Crystal & Symmetry & Case & Theory & Ionization energy [eV] & experiment \\
\hline
hexagonal CdS (10$\bar{1}$0) & - & 7.3 Å thick layer & revPBE & 5.94 & CdS (P63mc): ionisation energy = 7.21 eV \\
GaInAsSb (11$\bar{2}$0) & P3m1 & 6.6 Å thick layer & PBE & 5.02 & - \\
CaH$_4$CdO$_4$ & P2/m & two-dimensional (2D) nanosheet, layer count 3 & r2SCAN+D4 & 4.85 & - \\
CuInSSe (11$\bar{2}$0) & P3m1 & 8.0 Å thick layer & PBEsol & 5.13 & - \\
Sb$_2$Te$_3$ & - & two-dimensional (2D) nanosheet & WC & 5.09 & - \\
CdH$_2$O$_2$ & P$\bar{3}$m1 & two-dimensional (2D) nanosheet, layer count 2 & HSE06@PBE & 5.61 & - \\
alpha-GeSe & Pnma & two-dimensional (2D) nanosheet, 1 layer thick & rev-vdW-DF2 & 4.67 & GeSe (orthorhombic (GeS-type, Pnma)): ionisation energy = 5.47 eV (photoemission) \\
Ga$_2$InP$_2$As (010) & Imm2 & 18.0 Å thick layer & r2SCAN & 5.24 & - \\